Calculated properties

- MgPb3Sn2Te6 (P3m1): vdW-DF2 volume 37 Å³/atom
- Sb2Te3 (R-3c), -1% uniaxial strain along [1-100]: SevenNet-l3i5 (machine-learned potential) volume 41 Å³/atom [measured: unstrained Sb2Te3 (R-3m): volume 31.97 Å³/atom (302 K, diffraction)]
- tetragonal TlInSe2 (I4/mcm): LDA volume 27 Å³/atom [measured: volume 27.77 Å³/atom (diffraction)]
- LaCdIn (P63mc): r2SCAN volume 28 Å³/atom
- Ba3RhC3N3 (P63/m), at 2 GPa: r2SCAN volume 21 Å³/atom
- Ag3CuSe2 (R32), -1% biaxial strain in the (11-20) plane: vdW-DF-C09 volume 21 Å³/atom
- Ba2CaAu (Pmmn): r2SCAN volume 45 Å³/atom
- Al2B3P4As (R3m): PBEsol volume 15 Å³/atom
- Ta2Ir (I4/mmm), -2% uniaxial strain along [001]: MS2 volume 16 Å³/atom
- TiPt2Al (P4/mmm), -2% biaxial strain in the (001) plane: r2SCAN volume 15 Å³/atom
- Al3B5N8 (P-6m2): r2SCAN+D3(BJ) volume 11 Å³/atom
- TiPd7 (Fm-3m), at 3 GPa: optPBE-vdW volume 15 Å³/atom
- ZnPtF6 (P-31c): r2SCAN volume 12 Å³/atom [measured: ZnPtF6 (R-3): volume 12.37 Å³/atom (diffraction)]
- Nb2TiN3 (Immm): r2SCAN+D3(BJ) volume 10 Å³/atom
- TaTiNb5Pd (Immm): PET-MAD-S 1.6 (machine-learned potential) volume 17 Å³/atom
- RuCo2CuAl4 (I4/mmm), +0.75% biaxial strain in the (001) plane: PBEsol volume 12 Å³/atom
- Ba2Au4InSi3 (P-4m2): mBEEF volume 22 Å³/atom
- Ru2Al2Co (R3m): MACE-MPA-0 (machine-learned potential) volume 14 Å³/atom
- CsNaOsO4 (I-4), -1% uniaxial strain along [001]: r2SCAN volume 23 Å³/atom
- C4H3BrN2 (P21/c), at 2 GPa: PET-OMat-S+D3(BJ) (machine-learned potential) volume 11 Å³/atom [measured: C4H3BrN2 (P21/c) at ambient pressure: volume 12.61 Å³/atom (193 K, diffraction)]
- WCo3 (R-3m): EAM (force field) volume 12 Å³/atom [measured: WCo3 (P63/mmc): volume 11.69 Å³/atom (diffraction)]
- RuAl2 (Cmcm): r2SCAN volume 14 Å³/atom
- Ga2TeSe4 (C2/m): PET-OMAD-S+D3(BJ) (machine-learned potential) volume 24 Å³/atom
- Hf2Ti4NiSb (Pm), -1.6% biaxial strain in the (100) plane: HSE06 volume 17 Å³/atom
- GeTa4C4Sn (I-4): PBEsol volume 16 Å³/atom
- Mg2Fe2Ge2N (C2/m), +1% biaxial strain in the (010) plane: PBEsol volume 14 Å³/atom
- Mg2Ga (Pnma): PBEsol volume 20 Å³/atom [measured: Mg2Ga (P-62c): volume 20.15 Å³/atom (diffraction)]
- Ca2Ni6SiC (R-3m): r2SCAN volume 14 Å³/atom
- MgLa3Ru (Pm-3m): MACE-MPA-0 (machine-learned potential) volume 34 Å³/atom
- Y3Ta2N5O2 (I4/mmm), at 15 GPa: r2SCAN volume 13 Å³/atom
- AuSi4Sb2 (C2/m), +2% biaxial strain in the (001) plane: LDA volume 21 Å³/atom
- BaPtBiO6 (P312): SevenNet-0 (machine-learned potential) volume 17 Å³/atom